First-principles data

Formula, Space group, Case, Theory, Result, expt.
Mg2AgAlSe4, I-42m, "(100) surface, 8.9 Å film", HSE06 hybrid DFT, computed smallest direct gap 2.257 eV, -
Cd3 Se2 Te1, Imm2, "(010) face, 6.6 Å thick film", HISS, computed smallest direct gap 2.328 eV, -
B1 O2 Se1 Y1, Cmc21, "(100) face, 8.4 Å thick film", vdW-DF, computed smallest direct gap 2.657 eV, -
Sb4STe5, Cm, "sheet, 1 layer", HSE06+D3, computed smallest direct gap 1.207 eV, -
Ag1 As1 Ga2 Se2, I-4m2, "(100) face, 4.0 Å thick film", r2SCAN+D4, computed smallest direct gap 0.392 eV, -
RbNaHgF6, P312, "(11-20) surface, 8.8 Å film", HSE06 hybrid DFT, computed smallest direct gap 0.259 eV, -
F6 Pb2 Sr1, Immm, -, HSE06 hybrid DFT, computed smallest direct gap 6.251 eV, -
Ga2 In1 Se2 Te1, Cm, "2D sheet, 1 ML", HSE06+D3(BJ), computed smallest direct gap 2.040 eV; hole mass (harmonic mean over directions) 0.247 m_e, -
ordered Ge0.4Si0.6, C2/c, "(110) face, hydrogen-terminated film, 4.7 Å thick", DFT (PBEsol), computed smallest direct gap 2.847 eV, -
Sr2CeO4, Pbam, "(010) surface, 5.1 Å film", HISS+SOC, computed smallest direct gap 4.609 eV, -
CdI2-type CaI2, P-3m1, "2D sheet, 2-layer", HSE06+D3, computed smallest direct gap 5.469 eV, -
Br1 Po1 Sc1, Pmmn, "2D sheet, 1 ML", HSEsol, computed smallest direct gap 1.109 eV, -
Li1 Na1 Se2 Zn1, C2/m, "(001) face, 7.9 Å thick film", HSE06 hybrid DFT, computed smallest direct gap 2.763 eV, -
ordered Ba0.25Sr0.75S, P4/mmm, "(110) face, 9.1 Å thick film", HISS, computed smallest direct gap 3.781 eV, -
Sc2In3N5, R3m, "(11-20) surface, 7.0 Å film", optPBE-vdW, computed smallest direct gap 0.892 eV, -
Cd2 P4 Si1 Sn1, I-4, "(100) face, 14.4 Å thick film", HSE06 hybrid DFT, computed smallest direct gap 1.575 eV, -
Pb2 Sr1 Te3, P-3m1, "(11-20) face, 4.6 Å thick film", r2SCAN+rVV10, computed smallest direct gap 2.376 eV, -
Sr2PbSnO6, P21/c, "(010) surface, 8.8 Å film", HISS, computed smallest direct gap 2.780 eV, -
Hg1 S3 Te2 Zn4, Cm, "(010) face, 4.1 Å thick film", DFT (PBEsol), computed smallest direct gap 2.251 eV, -
Cd2 In1 Na1 S4, I-42m, "(100) face, 6.0 Å thick film", HISS, computed smallest direct gap 2.932 eV, -
ordered Sn0.25Ge0.75, Cmcm, "(001) face, hydrogen-terminated film, 8.3 Å thick", HSE06 hybrid DFT, computed smallest direct gap 1.708 eV, -
As1 Cl1 Nb1 O5 Rb1, P4/nmm, "(100) face, 6.7 Å thick film", HSE03, computed smallest direct gap 4.903 eV, -
Cd3 Hg2 S4 Te1, Imm2, "(010) face, 8.5 Å thick film", HISS, computed smallest direct gap 1.553 eV, -
Au1 Rb1 Se1, Cmcm, "(100) face, 10.1 Å thick film", HSE06 hybrid DFT, computed smallest direct gap 2.502 eV, -
F6 Sr1 Ti1, R-3m, -, HSE06 hybrid DFT, computed smallest direct gap 6.825 eV, -
Ag1 Cl5 Na4, R-3m, "(11-20) face, 4.0 Å thick film", HSE12, computed smallest direct gap 4.806 eV, -
In2Ga2As3Sb, Cm, "(010) surface, 8.4 Å film", DFT (PBEsol), computed smallest direct gap 0.922 eV, -
Br3 In1 Mg1, Pnma, "(010) face, 7.8 Å thick film", HSEsol, computed smallest direct gap 4.026 eV, -
ordered Mg0.25Zn0.75O, I4/mmm, "(100) face, 8.5 Å thick film", HISS, computed smallest direct gap 4.125 eV, "Mg0.25Zn0.75O (alloy, wurtzite, P63mc): band gap = 3.8 eV (film, 300 K, optical absorption)"
Cl2 F2 Fr2 Hg1, I4/mmm, "(001) face, 8.0 Å thick film", r2SCAN meta-GGA, computed smallest direct gap 4.035 eV, -
Ge1 O1, Pmn21, "2D sheet, 4-layer", r2SCAN+rVV10, computed smallest direct gap 2.088 eV, -
Bi1 Br1 Ca1 S2, C2/m, -, vdW-DF3-opt2, computed smallest direct gap 2.034 eV, -